## rhombohedral MnLaO3
CHGNet 0.3.0 (machine-learned potential) results
volume: 12.5 Å³/atom
experiment: volume = 11.80 Å³/atom (diffraction)

## Mg3BN3 in P4/mmm, Zn substituting for B, 1 in 8
DFT (PBEsol) results
substitution energy: 2.62 eV

## Pt2SnO6 in C2/m, 2D slab, layer number N = 1
r²SCAN+D3(BJ)-ATM results
cleavage energy: 0.35 J/m2

## Al4NiPtIr2(110) in P4mm, d_slab = 10.4 Å
DFT (r2SCAN) results
surface energy: 1.83 J/m2

## SnNi4Sr2As3 in P-4m2
hybrid DFT (HSE06) results
density of states within about 0.4 eV of the Fermi level: 0.433 states/eV per atom

## NaRbO(100) in P4/nmm, d_slab = 10.1 Å
SCAN results
remark: doubtful: it includes the strain energy of another functional's geometry
surface energy: 0.48 J/m2

## ordered CuAl0.75Ga0.25Te2 in C2
DFT (r2SCAN) results
density: 5.403 g/cm³
mean distance to the nearest neighbour: 2.593 Å
lattice constant a: 8.544 Å
lattice constant b: 12.00 Å
lattice constant c: 8.548 Å
β of the conventional cell: 90.00 °

## GaPdMg(10-10) in P-62m, d_slab = 21.3 Å
SOGGA results
density of states within about 0.2 eV of the Fermi level: 0.358 states/eV per atom